[GGA-PBEsol] normal spinel magnesium indium oxide: Voigt-Reuss-Hill Poisson ratio ν_VRH = 0.316, polycrystalline P-wave velocity = 6.127 km s⁻¹, speed of sound (shear waves, polycrystal) = 3.176 km s⁻¹, θ_D from the mean sound velocity = 452.2 K
[GGA-PBEsol] Ag [Fm-3m]: Voigt-Reuss-Hill Poisson ratio ν_VRH = 0.344, polycrystalline P-wave velocity = 4.054 km s⁻¹, speed of sound (shear waves, polycrystal) = 1.974 km s⁻¹, θ_D from the mean sound velocity = 258.6 K; vs observed: Poisson's ratio 0.37 (fcc, annealed), longitudinal speed of sound 3704 m/s (293 K), transverse speed of sound 1.61 km/s (polycrystal, 295 K), Debye temperature 210 K (calorimetric, specific heat)
[GGA-PBE] SnGe [F-43m]: Voigt-Reuss-Hill Poisson ratio ν_VRH = 0.240, polycrystalline P-wave velocity = 3.971 km s⁻¹, speed of sound (shear waves, polycrystal) = 2.324 km s⁻¹, θ_D from the mean sound velocity = 246.8 K
[GGA-PBE] CsCl-type AlRu: Voigt-Reuss-Hill Poisson ratio ν_VRH = 0.278, polycrystalline P-wave velocity = 6.637 km s⁻¹, speed of sound (shear waves, polycrystal) = 3.679 km s⁻¹, θ_D from the mean sound velocity = 511.8 K; vs observed: Poisson's ratio 0.28 (polycrystal, experimental column of Table 8)
[GGA-PBEsol] Co2PtAl [Pmmm]: Voigt-Reuss-Hill Poisson ratio ν_VRH = 0.321, polycrystalline P-wave velocity = 5.326 km s⁻¹, speed of sound (shear waves, polycrystal) = 2.735 km s⁻¹, θ_D from the mean sound velocity = 395.6 K
[GGA-PBE] In4Sb3P [P-43m] (remark: doubtful): Voigt-Reuss-Hill Poisson ratio ν_VRH = 0.335, Vickers hardness (empirical model) = 2.353 GPa, polycrystalline P-wave velocity = 3.442 km s⁻¹, speed of sound (shear waves, polycrystal) = 1.713 km s⁻¹, θ_D from the mean sound velocity = 177.7 K
[GGA-PBEsol] Zn3NiTiSiO8 [R3m]: Voigt-Reuss-Hill Poisson ratio ν_VRH = 0.351, polycrystalline P-wave velocity = 7.155 km s⁻¹, speed of sound (shear waves, polycrystal) = 3.429 km s⁻¹, θ_D from the mean sound velocity = 532.0 K
[MACE-MPA-0 (machine-learned potential)] BaSrZr2O6 [Fm-3m]: Voigt-Reuss-Hill Poisson ratio ν_VRH = 0.262, polycrystalline P-wave velocity = 6.968 km s⁻¹, speed of sound (shear waves, polycrystal) = 3.958 km s⁻¹, θ_D from the mean sound velocity = 530.0 K
[r²SCAN] In3GaSb4 [P-43m]: Voigt-Reuss-Hill Poisson ratio ν_VRH = 0.266, Vickers hardness (empirical model) = 3.534 GPa, polycrystalline P-wave velocity = 3.628 km s⁻¹, speed of sound (shear waves, polycrystal) = 2.049 km s⁻¹, θ_D from the mean sound velocity = 210.3 K
[PET-OMat-S (machine-learned potential)] Li6VBr8 [Fm-3m]: Voigt-Reuss-Hill Poisson ratio ν_VRH = 0.252, polycrystalline P-wave velocity = 3.345 km s⁻¹, speed of sound (shear waves, polycrystal) = 1.925 km s⁻¹, θ_D from the mean sound velocity = 226.2 K
[r²SCAN] B2 FeTi: Voigt-Reuss-Hill Poisson ratio ν_VRH = 0.266, polycrystalline P-wave velocity = 7.247 km s⁻¹, speed of sound (shear waves, polycrystal) = 4.090 km s⁻¹, θ_D from the mean sound velocity = 580.7 K; vs observed: Debye temperature 529 K (CsCl type, Mossbauer lattice temperature from 78-295 K slope, bare Fe atom mass assumed, 57Fe Mossbauer recoil-free fraction)
[r²SCAN] rock-salt zirconium carbide: Voigt-Reuss-Hill Poisson ratio ν_VRH = 0.202, polycrystalline P-wave velocity = 8.370 km s⁻¹, speed of sound (shear waves, polycrystal) = 5.113 km s⁻¹, θ_D from the mean sound velocity = 713.5 K; vs observed: Poisson's ratio 0.196, longitudinal speed of sound 8.24 km/s (298 K), Debye temperature 587 K (diffraction)